DFT results

1. Sn₂ZnMgAs₄ [Pc, no. 7]: PBEsol (remark: without LO-TO splitting) maximum zone-center phonon frequency (no LO-TO splitting) 294 1/cm
2. SnHf₃Zn₄O₁₂ [P-1, no. 2]: PBEsol V/N 11.2 Å3/atom
3. RbCsH₂I₄ [I422, no. 97]: PBEsol (remark: without LO-TO splitting) maximum zone-center phonon frequency (no LO-TO splitting) 902 1/cm
4. rhombohedral NbKO₃ [R3m, no. 160]: LDA E_f -2.91 eV per atom [experiment: NbKO3 (orthorhombic perovskite, Amm2): formation enthalpy -1336 kJ/mol (powder, 298 K, oxide melt solution calorimetry with thermochemical cycle)]
5. LiNbO3-type TiMgO₃ [R3c, no. 161], ε_biax = +2% in the (10-10) plane: LDA+U energy relative to the unstrained structure 7.944 meV/atom, mean in-plane stress (negative in compression) 6.430 GPa
6. Ga₂Zn₄Eu₅Ca [I4/mmm, no. 139]: PBEsol V/N 24.2 Å3/atom
7. anatase TiO₂, ε_[001] = +1.6%, uniaxial: r2SCAN a-axis length 3.760 Å, c-axis lattice parameter 9.738 Å, density 3.853 g/cm³, avg. NN distance rNN 1.930 Å, shortest center-to-vertex distance in the O coordination polyhedron 1.930 Å, first-shell O bond distance (max.) 2.000 Å [experiment: unstrained TiO2 (anatase, I41/amd): a = 3.784, c = 9.507 Å, density 3.84 g/cm³ (theoretical density)]
8. BaLaAu2Sn2 [P-3m1]: PBEsol V/N 27.6 Å3/atom
9. Ga₂SeTe₂ [Cc, no. 9]: MACE-MPA-0 (machine-learned potential) Voigt–Reuss–Hill shear modulus 15.27 GPa, polycrystalline Young's modulus (Hill) 37.97 GPa, Poisson's ratio (Hill) 0.244, polycrystalline longitudinal sound velocity 2.982 km/s, transverse wave speed cT in a polycrystalline solid 1.736 km/s, elastic-constant Debye temperature TD 182.4 K
10. full-Heusler Rh₂MnSi: optB86b-vdW electronic density of states near the Fermi level (within about 0.2 eV) 0.526 states/eV per atom, average Fermi velocity 3.745 10⁵ m/s, spin polarization P close to the Fermi level -0.58 %, maximum atom-resolved spin moment 3.593 μB
11. Ga₂CoSe₄ [I-42m, no. 121], at the lattice parameters of MnGa₂Se₄: r2SCAN magnetic moment per atom 0.00 Bohr magnetons per atom
12. Ga₂SbBi [I-42d, no. 122]: HSE06 calculated energy band gap 0.00 eV
13. Ru₂IrNb₃ [P4/mmm, no. 123]: HSE06 E_f -0.42 eV per atom
14. TaAsO₅ [P4/n, no. 85]: SevenNet-0 (machine-learned potential) E_f -2.04 eV per atom
15. Sc2In2AlN5 [R3m]: EV93 CBM effective mass 0.65 m_0
16. AlGaCaTe₄ [P4/nbm, no. 125]: PBEsol E_f -0.71 eV per atom
17. hexagonal β-CuCNS, ε_biax = -1% in the (10-10) plane: PBEsol (remark: without LO-TO splitting) maximum zone-center phonon frequency (no LO-TO splitting) 2180 1/cm [experiment: unstrained CuCNS (3-layer polytype, R3m): highest zone-centre phonon 2173 cm⁻¹ (powder, Raman)]
18. Cs3RbAg2P2 [Pm]: HSE06 E_f -0.33 eV per atom
19. GaPd [Pnma, no. 62]: PBEsol electronic density of states near the Fermi level (within about 0.2 eV) 0.378 states/eV per atom
20. BaRhPO6 [P312]: r2SCAN V/N 13.4 Å3/atom
21. AgBSe₂ [Cc, no. 9], pressure: 2 GPa: r2SCAN+D3(BJ) calculated smallest valence-to-conduction band gap at the same k-point 1.323 eV
22. ordered BaSe₀.₅Te₀.₅ [R-3m, no. 166]: PBEsol static k value 13.4
23. AgPdLu₂ [P4/mmm, no. 123], ε_[110] = +1.5%, uniaxial: r2SCAN (remark: doubtful) electronic density of states near the Fermi level (within about 0.2 eV) 0.535 states/eV per atom, average Fermi velocity 6.992 10⁵ m/s
24. InAgPdCo [Pmmm, no. 47], +4.5% shear, axes [001] and [010]: AM05+SOC electronic density of states near the Fermi level (within about 0.2 eV) 1.091 states/eV per atom, maximum atom-resolved spin moment 1.384 μB, highest atom-resolved orbital moment mL in absolute value 0.144 μB
25. ordered GaSe₀.₅S₀.₅ [R3m, no. 160], uniaxially strained by +1% along [1-100], zero transverse strain: DD-RSH-CAM+SOC calculated smallest valence-to-conduction band gap at the same k-point 2.292 eV
26. CuNiCa [Imma, no. 74]: PET-OMat-S (machine-learned potential) V/N 16.3 Å3/atom
27. ZrZnCu₂Se₄ [I-42m, no. 121]: r2SCAN lowest zone-centre optic mode frequency (negative when imaginary) 52.60 1/cm
28. SiSn [Cm]: PBEsol lowest zone-centre optic mode frequency (negative when imaginary) 40.21 1/cm
29. BiSbSeTe₂ [P2/m, no. 10]: HSE06+D3(BJ) V/N 29.6 Å3/atom
30. WTiSe₂Te₂ [P-6m2, no. 187]: HSE06 calculated energy band gap 0.00 eV
31. BaC₂N₂Se₂ [C2/c, no. 15]: PET-OMat-S (machine-learned potential) bulk modulus K 19 GPa
32. RuZr₂Si₂ [P4/mbm, no. 127]: PET-OMat-S (machine-learned potential) (remark: without LO-TO splitting) maximum zone-center phonon frequency (no LO-TO splitting) 445 1/cm